First-principles data

- N1 Zr1 (Fm$\bar{3}$m), on the lattice of InN: GGA-PBEsol electronic density of states near the Fermi level (within about 0.2 eV) 0.351 states/eV per atom, mean magnitude of the group velocity on the Fermi surface 9.813 10⁵ m/s, shear modulus (VRH average) 137.6 GPa, Hill-averaged Young's modulus 337.2 GPa, second-order elastic constant C$_{11}$ 437.4 GPa, second-order elastic constant C$_{12}$ 88.26 GPa [measured: unstrained N1 Zr1 (NaCl type, Fm-3m): shear modulus = 159 GPa; unstrained N1 Zr1 (fcc, Fm-3m): Young's modulus = 510 GPa; unstrained N1 Zr1 (rock salt, Fm-3m): C11 = 471 GPa, C12 = 88 GPa]
- Sn3C2Ge (P3m1): AM05 electronic density of states near the Fermi level (within about 0.2 eV) 0.253 states/eV per atom
- La1 Pt5 (P6/mmm), +3.6% shear strain between [1-100] and [11-20]: r²SCAN (remark: doubtful) electronic density of states near the Fermi level (within about 0.2 eV) 0.690 states/eV per atom
- Fe2 Ni1 Ru1 (P4/mmm): RPBE electronic density of states near the Fermi level (within about 0.2 eV) 1.218 states/eV per atom, mean magnitude of the group velocity on the Fermi surface 2.275 10⁵ m/s, degree of spin polarisation around E$_{F}$ -11.64 %, maximum site-projected spin moment 2.315 Bohr magnetons
- Nb2SiC (P4/mmm), -2% biaxial strain in the (001) plane: r²SCAN electronic density of states near the Fermi level (within about 0.2 eV) 0.477 states/eV per atom, mean magnitude of the group velocity on the Fermi surface 6.289 10⁵ m/s
- C1 Mo1 Si1 Ta1 (R3m): LDA electronic density of states near the Fermi level (within about 0.2 eV) 0.814 states/eV per atom, mean magnitude of the group velocity on the Fermi surface 3.722 10⁵ m/s
- Ta3W2Ru5 (P2/m), -1% biaxial strain in the (001) plane: r²SCAN electronic density of states near the Fermi level (within about 0.2 eV) 0.598 states/eV per atom
- FeCo7 (Pmm2): LDA electronic density of states near the Fermi level (within about 0.2 eV) 1.036 states/eV per atom, degree of spin polarisation around E$_{F}$ -52.40 %, maximum site-projected spin moment 2.314 Bohr magnetons
- FeNi3B2 (Fmm2): GGA-PBE electronic density of states near the Fermi level (within about 0.2 eV) 0.806 states/eV per atom, degree of spin polarisation around E$_{F}$ -28.98 %, maximum site-projected spin moment 1.882 Bohr magnetons
- ordered Zr$_{0.5}$Ti$_{0.5}$Ge (R$\bar{3}$m): vdW-DF-cx electronic density of states near the Fermi level (within about 0.2 eV) 0.257 states/eV per atom, total-energy difference E − E_P$\bar{6}$m2 -9.92 meV per atom
- ordered Sn$_{0.6}$Ge$_{0.1}$Si$_{0.3}$ (Cm): PBE+D3 (remark: doubtful) electronic density of states near the Fermi level (within about 0.2 eV) 0.055 states/eV per atom
- Cs (Im$\bar{3}$m): vdW-DF2 electronic density of states near the Fermi level (within about 0.2 eV) 0.975 states/eV per atom, mean magnitude of the group velocity on the Fermi surface 6.434 10⁵ m/s
- rock-salt YSe (Fm$\bar{3}$m): GGA-PBEsol electronic density of states near the Fermi level (within about 0.2 eV) 0.482 states/eV per atom, mean magnitude of the group velocity on the Fermi surface 8.706 10⁵ m/s, melting point 2317 K [measured: melting point = 2390 K (polycrystal, visual polythermal analysis)]
- Hf1 Nb1 Se2 Te2, 2D sheet: r²SCAN electronic density of states near the Fermi level (within about 0.2 eV) 0.513 states/eV per atom
- Hf2 N3 Ti1 (Immm), +1.5% biaxial strain in the (010) plane: GGA-PBEsol electronic density of states near the Fermi level (within about 0.2 eV) 0.376 states/eV per atom, strain energy per atom 8.975 meV per atom, mean biaxial stress (tension positive) 8.836 GPa
- Fe1 Ni1 Pt2 (P4/mmm), +2% uniaxial strain along [001]: LDA electronic density of states near the Fermi level (within about 0.2 eV) 0.980 states/eV per atom, mean magnitude of the group velocity on the Fermi surface 3.183 10⁵ m/s, degree of spin polarisation around E$_{F}$ -53.89 %, maximum site-projected spin moment 2.979 Bohr magnetons